Simulation summary

Within the Boltzmann equation for a metal (r2SCAN, scaled by Ziman's formula, with PBEsol's spin-orbit correction), orthorhombic AlHgSr (space group No. 44) is found to have a r2SCAN Ziman electron-phonon resistivity at 77 K, SOC-corrected where applicable of 6.16 μΩ cm.
Sc6GeTe5 (space group C2/m) was studied in r2SCAN+rVV10, where its density equals 5.52 g/cc, its E_compound − E_competing phases equals 11 meV/atom, its cohesive energy per atom equals 4.80 eV per atom and its DOS at EF equals 0.61 per eV per atom.
orthorhombic Cd2SrO3 (space group No. 71) was studied in evGW0 from r2SCAN, where its lowest direct quasiparticle bandgap at the evGW₀ level equals 2.27 eV.
C54 TiSi2 was studied in DFT (PBEsol), where its shear modulus G equals 120 GPa and its Young modulus equals 286 GPa. Experimentally, it has a shear modulus of 116.9 GPa (single crystal, Hill average of Nakamura's measured elastic constants) and a Young's modulus of 270 GPa (orthorhombic).
Within G0W0@r2SCAN, orthorhombic InMg2AgS4 (space group No. 31) is found to have a calculated difference between the direct and fundamental G0W0 band gaps without excitonic effects of 0.00 eV.
antiperovskite AlLa3N(210) (space group No. 221) was studied in r2SCAN meta-GGA, where its specific surface energy equals 1.04 J m-2.
Within r2SCAN meta-GGA, ThZr4 (space group I4/m) is found to have a formation energy from the elements of 0.06 eV per atom.
hexagonal Ta5Si3N(10-10) (space group No. 193) was studied in r2SCAN meta-GGA, where its specific surface energy equals 2.48 J m-2.
Within AMSET without the carriers' screening of phonons (r2SCAN's bands fitted to HSE06's, with spin-orbit coupling), Mg2PN3 (space group Cmc21) is found to have a relative contribution of polar optical phonons to hole scattering in the pure crystal at 900 K of 84 %, a ratio of the maximum p-type power factor along the best axis to the worst-axis power factor at the same carrier concentration (AMSET, 900 K) of 2.6, a peak thermoelectric power factor (PF) for holes along the most favorable axis calculated with AMSET at 900 K of 9.0 μW/(cm K²), a p-type conductivity at p = 10¹⁹ cm⁻³ and 900 K (AMSET) of 4 S/cm and a μp from AMSET at 900 K and 10¹⁹ holes/cm³ of 2 cm² V⁻¹ s⁻¹.
Within r2SCAN meta-GGA, orthorhombic BiSc4S2(130) (space group No. 63) is found to have a work function Φ of 3.34 eV.
orthorhombic PtTi3N (space group No. 63) was studied in r2SCAN meta-GGA, where its density equals 8.57 g/cc, its E_compound − E_competing phases equals 39 meV/atom, its cohesive energy per atom equals 6.22 eV per atom and its DOS at EF equals 0.66 per eV per atom.
Within HSE06 with spin-orbit coupling where it matters, averaged at 300 K, over all directions, tetragonal HgMgSi2P4 (space group No. 82) is found to have an average hole effective mass (HSE06) of 0.80 m₀.
rhombohedral Ir3VHf2(01-15) (space group No. 166) was studied in r2SCAN meta-GGA, where its specific surface energy equals 2.59 J m-2.
monoclinic Au2CuCsS2 (space group No. 12) was studied in DD-r2SCANH with spin-orbit coupling, where its calculated bandgap energy equals 2.40 eV.
Within DFT (PBEsol), Sc2CoGeSi (space group C2/m) is found to have a calculated bandgap energy of 0.00 eV.
tetragonal ZnAg2SiTe4 (space group No. 82) (temperature: 600, bands: hse06, carriers: holes, doping: 19) was studied in AMSET without the carriers' screening of phonons (r2SCAN's bands fitted to HSE06's, with spin-orbit coupling), where its hole mobility at 600 K (AMSET) equals 56 cm² V⁻¹ s⁻¹, its hole mobility μh at 600 K along the second-highest-mobility axis (AMSET) equals 52 cm² V⁻¹ s⁻¹, its relative contribution of polar optical phonons to hole scattering in the pure crystal at 600 K equals 90 %, its polar optical phonon scattering rate of holes in the pure crystal at 600 K equals 57.0 per ps, its μp from AMSET at 600 K and 10¹⁹ holes/cm³ equals 40 cm² V⁻¹ s⁻¹ and its p-type conductivity at p = 10¹⁹ cm⁻³ and 600 K (AMSET) equals 64 S/cm.
MgB2O4 (space group C2/c) was studied in HSE06 with independent particles, at long wavelengths, where its Δn(ω→0) (IPA on HSE06 bands) equals 0.024 and its zero-frequency refractive index n(0) from HSE06 bands in the IPA equals 1.65. In experiments on MgB2O4 (phase not stated), the refractive index is 1.66 (at 589 nm, greatest principal value).
Within r2SCAN meta-GGA, cubic TbS (space group No. 221) is found to have a density of 8.00 g/cc, an E_compound − E_competing phases of 375 meV/atom and a DOS at EF of 0.40 per eV per atom. In the lab, TbS (NaCl type, Fm-3m) shows a density of 7.56 g/cm³.
chalcopyrite AlCuTe2 was studied in PBEsol, Reuss's bound at 300 K, where its PBEsol Reuss bulk modulus KR at 300 K equals 56.0 GPa.
cubic ordered Mg0.25Hg0.75Se(100) (space group No. 215) was studied in r2SCAN meta-GGA (remark: may be polar), where its specific surface energy equals 1.20 J m-2.
Within G0W0@r2SCAN, KBa2Bi2O7 (space group I4mm) is found to have a G0W0 band narrowing at the Fermi level (r2SCAN starting point) of -9 %, an occupied quasiparticle bandwidth from one-shot GW on r2SCAN of 7.12 eV and a Z(EF) from r2SCAN-based G0W0 of 0.64.
BaSn(PO4)2 (space group C2/m) was studied in r2SCAN meta-GGA, where its density equals 4.34 g/cc, its E_compound − E_competing phases equals -29 meV/atom and its cohesive energy per atom equals 5.49 eV per atom. In the lab, it shows a density of 4.369 g/cm³ (single crystal, 298 K, X-ray density, single-crystal X-ray diffraction).
monoclinic SrMn2O9P2 (space group No. 5) was studied in Boltzmann equation in r2SCAN+U (remark: without scattering by spins), where its lattice thermal conductivity anisotropy κ_max/κ_min at 300 K (r2SCAN+U, BTE) equals 2.92, its minimum over directions of the lattice thermal conductivity κl at 300 K from Boltzmann transport using r2SCAN with a Hubbard U correction equals 1.19 W m-1 K-1 and its mean phonon thermal conductivity κph at 300 K calculated using r2SCAN with a Hubbard U correction equals 2.29 W m-1 K-1.
Within r2SCAN meta-GGA, the (121) surface of Rh2ZrSi (space group Pnma) is found to have a specific surface energy of 2.17 J m-2.